DFT results

Compound & Space group & Case & Functional & Remark & Result & lab value \\
\hline
SnSiO4 & C2 & - & PBE & doubtful & hole eff. mass (directional harmonic avg.) 2.091 m_e & - \\
Y2Sc2InN5 & C2/m & (100) surface, 9.4 Å film & PET-OMat-S+D3(BJ) (machine-learned potential) & - & γ_surf 2.97 J m⁻² & - \\
cristobalite-like germanium diselenide & I4̄2d & (110)-oriented surface, 14.3 Å film & HSE06@PBE & - & E_vac − E_VBM 6.72 eV & - \\
Ge3N4 & I-43d & - & PBE0@PBE & - & calculated widest band gap in the vicinity of the Fermi level 3.911 eV; calculated energy separation between the highest filled and lowest empty states 3.911 eV & - \\
MgZnNF & P6̄m2 & (112̄0)-oriented surface, 3.5 Å film & PBEsol & - & conduction band minimum below the vacuum level 2.81 eV & - \\
boron nitride & P3m1 & Si replacing B (Si(B)) (site 1 of 2), under +1% of biaxial strain in the (0001) plane, 1 in 18 & LDA & - & net spin magnetisation per cell 1 μ_B; maximum local spin moment 0.699 μ_B & - \\
Sr₂VO₄ (strontium vanadium oxide) & - & (001) slab, about 13 Å thick, with Ba for the outermost Sr & r²SCAN & - & density of states N(E) averaged over approximately EF ± 0.2 eV 0.280 states/eV per atom; spin polarization around the Fermi energy 95.31 %; maximum local spin moment 0.783 μ_B & - \\
ordered Sn₀.₅Ge₀.₅Se & P2₁/m & ultrathin sheet, 2 layers & rev-vdW-DF2 & - & hole eff. mass (directional harmonic avg.) 0.265 m_e & - \\
InGa₂Sb₃ (indium gallium antimonide) & P3m1 & (112̄0)-oriented surface, 6.6 Å film & PBEsol & doubtful: the gap is so narrow that the bands may be crossed or inverted & calculated electronic band gap 0.02 eV & - \\
Cd₂MgZnCl₈ (cadmium magnesium zinc chloride) & - & ultrathin sheet & LDA & doubtful: it includes the strain energy of another functional's geometry & mixing energy relative to isostructural CdZnCl₄ and CdMgCl₄ sheets 0.654 meV/atom & - \\
SnC & R3m & Ga substituting for Sn (site 5 of 7), 4.76% Ga & PBEsol & - & cell length a 3.546 angstrom; cell length c 60.77 angstrom; average nearest-neighbor distance at the 4-coordinate dopant site 2.069 angstrom; relative change in volume per atom -1.091 % & - \\
ordered PtGe₀.₅Si₀.₅ & Pmma & (100)-oriented surface, 7.4 Å film & optB88-vdW & doubtful: it includes the strain energy of another functional's geometry & γ_surf 0.71 J m⁻² & - \\
NbWTe₄ (niobium tungsten telluride) & Cm & - & PBE+D3(BJ) & - & enthalpy of formation -0.26 eV atom⁻¹ & - \\
tetragonal hafnium oxide & - & - & r²SCAN & - & calculated electronic band gap 5.29 eV & HfO2 (phase not stated): band gap 6.0 eV \\
C14 ZrMn₂ & P6₃/mmc & - & PBEsol & - & cell length a 4.859 angstrom; cell length c 8.094 angstrom; crystallographic density Dx 8.072 g cm⁻³; mean nearest-neighbour (NN) spacing 2.556 angstrom; avg. distance from Zr to its 16 NNs 2.897 angstrom & a = 5.039, c = 8.25 Å (powder, X-ray diffraction) \\
cristobalite-type BAsO4 & I-4 & Ge substituting for As, 1 in 5 & PBE & - & net spin magnetisation per cell 1 μ_B; maximum local spin moment 0.102 μ_B & - \\
AsNbS₄ & Cm & - & r²SCAN+rVV10 & - & calculated electronic band gap 0.00 eV & - \\
RuO2 & Pa-3 & - & RPBE & - & density of states N(E) averaged over approximately EF ± 0.4 eV 0.492 states/eV per atom & - \\
Sn₂PtS₆ (tin platinum sulfide) & P3̄m1 & neutral Sn on the Pt site (Sn(Pt)), 36-atom cell & PBE+D3(BJ) & - & calculated widest band gap in the vicinity of the Fermi level 0.656 eV; calculated energy separation between the highest filled and lowest empty states 0.656 eV & - \\
MnP-type nickel monosilicide & Pnma & (100)-oriented surface, 5.1 Å film & r²SCAN+rVV10 & - & calculated electronic band gap 0.00 eV & bulk NiSi (Pnma): band gap 0 eV (a metal, no gap) \\
TiRuO4 & Cmmm & (100) surface, 6.5 Å film & PBEsol & - & density of states N(E) averaged over approximately EF ± 0.2 eV 0.526 states/eV per atom; spin polarization around the Fermi energy -30.78 %; maximum local spin moment 1.207 μ_B & - \\
Zr3Cu4Si2 & P31m & neutral Si interstitial, 27-atom cell, from the pure elements & PBEsol & - & formation energy E_f 2.16 eV & - \\
TiSnSe4 & P2/m & sheet, 1 layer & PET-MAD-S 1.6 (machine-learned potential) & doubtful: it includes the strain energy of another functional's geometry & cleavage energy 0.06 J m⁻² & - \\
ordered Ge₁.₅Si₁.₅N₄ & P6̄ & C replacing N (C(N)) (next to 2 Ge and 1 Si), 1 in 16 & PBE & - & cell length a 7.930 angstrom; cell length c 3.041 angstrom; average nearest-neighbor distance at the 3-coordinate dopant site 1.865 angstrom; relative change in volume per atom 1.100 % & - \\